DFT results

With GGA-PBEsol, we obtain for HfTiN2 (P4/mmm) a unit cell dimension a of 3.093 Å and a c lattice constant of 4.367 Å.
Calculations on a silicon-on-aluminum substitution (Si_Al) in WZ AlAs (4.17% Si doping) with GGA-PBE yield a unit cell dimension a of 4.048 Å, a c lattice constant of 6.651 Å, an average distance from the dopant site to its 4 nearest neighbors of 2.471 Å and a volumetric strain based on volume per atom of 0.038 %.
Calculations on alpha-cristobalite SiO2 with GGA-PBEsol yield a unit cell dimension a of 5.032 Å, a c lattice constant of 7.017 Å, a mass density of 2.246 g cm⁻³, an average nearest-neighbor distance of 1.619 Å and a minimum atomic pair distance r_min of 1.619 Å. In experiments on it, a = 4.971, c = 6.918 Å (tetragonal) and the density is 2.3 g/cm³ (cristobalite, listed as specific gravity).
Calculations on Te substituting for As in Hg2AsI (R3m) (1 in 7) with GGA-PBEsol yield a unit cell dimension a of 4.551 Å, a c lattice constant of 22.81 Å, an average distance from the dopant site to its 4 nearest neighbors of 2.847 Å and a volumetric strain based on volume per atom of 2.120 %.
Calculations on Br substituting for O (site 2 of 3) in PbGa2O4 (Ama2) (12.5% Br) with GGA-PBEsol yield a unit cell dimension a of 9.185 Å, a b-axis lattice constant of 10.05 Å, a c lattice constant of 5.341 Å, an average distance from the dopant site to its 2 nearest neighbors of 2.574 Å and a volumetric strain based on volume per atom of 15.96 %.
Calculations on Li2ZnCl4 (#227) with GGA-PBEsol yield a unit cell dimension a of 10.24 Å, a mass density of 2.732 g cm⁻³, an average nearest-neighbor distance of 2.348 Å and a mean bond length at the Zn site for 4-fold coordination of 2.275 Å. Experiment gives it a = 10.346 Å (diffraction).
Calculations on Pb2SSe (P4/nmm) with r²SCAN yield a unit cell dimension a of 4.298 Å, a c lattice constant of 12.18 Å, a mass density of 7.758 g cm⁻³, an average nearest-neighbor distance of 2.992 Å and a minimum atomic pair distance r_min of 2.962 Å.
Calculations on Cd2SeTe (#160) with GGA-PBEsol yield a unit cell dimension a of 4.451 Å and a c lattice constant of 21.79 Å.
Calculations on CsHg2 (#227) with r²SCAN yield a unit cell dimension a of 9.534 Å.
Calculations on an oxygen-on-nitrogen substitution (O_N) in willemite-II Si3N4 (#220) (sublattice concentration 1/16) with GGA-PBE yield a unit cell dimension a of 6.509 Å, an average distance from the dopant site to its 3 nearest neighbors of 1.836 Å and a volumetric strain based on volume per atom of 0.954 %.
With GGA-PBEsol, we obtain for PtNiAl2 (#31) a unit cell dimension a of 4.122 Å, a b-axis lattice constant of 5.132 Å, a c lattice constant of 5.145 Å, a mass density of 9.390 g cm⁻³, an average nearest-neighbor distance of 2.492 Å and a minimum atomic pair distance r_min of 2.457 Å.
With GGA-PBEsol, we obtain for InGaSb2 (#8) a unit cell dimension a of 6.311 Å, a b-axis lattice constant of 5.724 Å, a c lattice constant of 6.266 Å, a mass density of 7.170 g cm⁻³, an average nearest-neighbor distance of 2.843 Å and a cell angle beta (conventional cell) of 118.8 deg.
Calculations on TaCrMoC3 (#156) (with +1% equibiaxial strain applied parallel to (0001)) with GGA-PBE yield a unit cell dimension a of 3.124 Å and a c lattice constant of 7.280 Å.
Calculations on an aluminum-on-germanium substitution (Al_Ge) in Ge3Si3N8 (#159) (sublattice concentration 1/6) with r²SCAN yield a unit cell dimension a of 7.981 Å, a c lattice constant of 5.765 Å, an average distance from the dopant site to its 4 nearest neighbors of 1.845 Å and a volumetric strain based on volume per atom of 0.262 %.
With LDA, we obtain for an arsenic-on-germanium substitution (As_Ge) in Si4Ge3C (#215) (sublattice concentration 1/24) a unit cell dimension a of 5.195 Å, an average distance from the dopant site to its 4 nearest neighbors of 2.386 Å and a volumetric strain based on volume per atom of 0.051 %.
With GGA-PBE, we obtain for Cs2SnI6 double perovskite a unit cell dimension a of 12.04 Å. When it is measured, a = 11.653 Å (powder, diffraction).
Calculations on TaMoTe4 (#187) with rev-vdW-DF2 yield a unit cell dimension a of 3.606 Å and a c lattice constant of 13.89 Å.
Calculations on C11b WSi2 (with -0.5% equibiaxial strain applied parallel to (001)) with GGA-PBEsol yield a unit cell dimension a of 3.188 Å and a c lattice constant of 7.846 Å. Experimentally, unstrained WSi2 (tetragonal, I4/mmm) has a = 3.211 Å.
With GGA-PBEsol, we obtain for a mercury-on-aluminum substitution (Hg_Al) in ZnAl2O4 (#141) (sublattice concentration 1/8) a unit cell dimension a of 5.808 Å, a c lattice constant of 8.263 Å, an average distance from the dopant site to its 6 nearest neighbors of 2.222 Å and a volumetric strain based on volume per atom of 4.926 %.
Calculations on RuAl (#123) (with -2.4% equibiaxial strain applied parallel to (001)) with GGA-PBEsol yield a unit cell dimension a of 2.905 Å and a c lattice constant of 3.050 Å.
With GGA-PBEsol, we obtain for a barium-on-strontium substitution (Ba_Sr) in cubic Laves phase SrAl2 (6.25% Ba doping) a unit cell dimension a of 8.215 Å, an average distance from the dopant site to its 16 nearest neighbors of 3.463 Å and a volumetric strain based on volume per atom of 0.443 %.
Calculations on a tin-on-arsenic substitution (Sn_As) in MgCdSi2As4 (#82) (sublattice concentration 1/20) with r²SCAN yield a unit cell dimension a of 5.942 Å, a c lattice constant of 10.86 Å, an average distance from the dopant site to its 4 nearest neighbors of 2.668 Å and a volumetric strain based on volume per atom of 1.415 %.
Calculations on P substituting for N (next to 6 Nb) in Nb2WCN2 (P3m1) (1 in 8) with GGA-PBEsol yield a unit cell dimension a of 2.958 Å, a c lattice constant of 8.682 Å, an average distance from the dopant site to its 6 nearest neighbors of 2.336 Å and a volumetric strain based on volume per atom of 3.876 %.
With GGA-PBE, we obtain for Na2PtO3 (#70) a unit cell dimension a of 6.466 Å, a b-axis lattice constant of 9.070 Å and a c lattice constant of 19.02 Å. Experimentally, Na2PtO3 (Fddd) has a = 6.282, b = 9.062, c = 18.838 Å (diffraction, on the paper's own axes).